{"formula": "LiCa2Mg2B3N6", "sg": "No. 69", "xc": "GGA-PBEsol", "hole mass (harmonic mean over directions) [m_e]": 0.786, "shear modulus (Hill average) [GPa]": 41.48, "Young's modulus (Hill average) [GPa]": 109.2, "highest zone-centre vibration of the computed cell [cm⁻¹]": 1794, "Poisson's ratio (Hill average)": 0.316, "longitudinal speed of sound in a polycrystal [km/s]": 7.592}
{"formula": "β-Ge3N4", "sg": "No. 176", "case": "neutral nitrogen vacancy defect (VN) (site 2 of 2), 28 atoms per supercell", "xc": "GGA-PBE", "mean outward shift of the defect site's first shell of neighbours [Å]": -0.101, "largest shift of a host atom [Å]": 0.102}
{"formula": "ordered Si0.5Ge2.5N4", "sg": "No. 82", "xc": "r2SCAN+D3(BJ)", "electron effective mass [m_e]": 0.26}
{"formula": "marcasite FeTe2", "xc": "GGA-PBE", "remark": "doubtful: the gap is so narrow that the bands may be crossed or inverted", "calculated band gap [eV]": 0.10, "measured": "band gap = 0.92 eV (thermal gap)"}
{"formula": "Li5In4", "case": "(0001) slab, parent-cubic {111} orientation, with a thickness of about 9 Å", "xc": "r²SCAN", "density of states within about 0.2 eV of the Fermi level [states/eV per atom]": 0.245}
{"formula": "GeS2", "sg": "P42/nmc", "xc": "PBE+D3(BJ)", "formation energy [eV/atom]": -0.41, "measured": "GeS2 (P21/c): formation enthalpy = -125 kJ/mol (at 298 K, by fluorine bomb calorimetry)"}
{"formula": "YTiSi", "sg": "No. 129", "case": "vanadium-on-titanium substitution, 12.5% V substitution", "xc": "GGA-PBEsol", "density of states within about 0.4 eV of the Fermi level [states/eV per atom]": 1.061, "spin polarisation near the Fermi level [%]": -1.23, "net spin moment of the cell [μB]": 0.211, "largest spin moment on one atom [μB]": 0.175}
{"formula": "zinc-blende Si0.5Ge0.5", "case": "neutral fluorine interstitial (F_{i}), 32 atoms per supercell", "xc": "GGA-PBE", "remark": "doubtful", "net spin moment of the cell [μB]": 0.001, "largest spin moment on one atom [μB]": 0.000}
{"formula": "BiSbSeTe2", "case": "silicon-on-antimony substitution (SiSb) in a sheet, substitution level 1/4", "xc": "GGA-PBEsol", "remark": "doubtful: the moment doesn't fit the electron count, so bands are partly filled on this k-mesh", "net spin moment of the cell [μB]": 0.778, "largest spin moment on one atom [μB]": 0.113}
{"formula": "Cu2Al3", "sg": "No. 164", "xc": "GGA-PBE", "volume [Å³/atom]": 15.0}
{"formula": "Si4C2SnGe", "sg": "Pm", "xc": "GGA-PBE", "bulk modulus [GPa]": 105}
{"formula": "ordered YSc0.5Al0.5N2", "sg": "No. 160", "xc": "r²SCAN", "lattice constant a [Å]": 3.267, "lattice constant c [Å]": 31.76}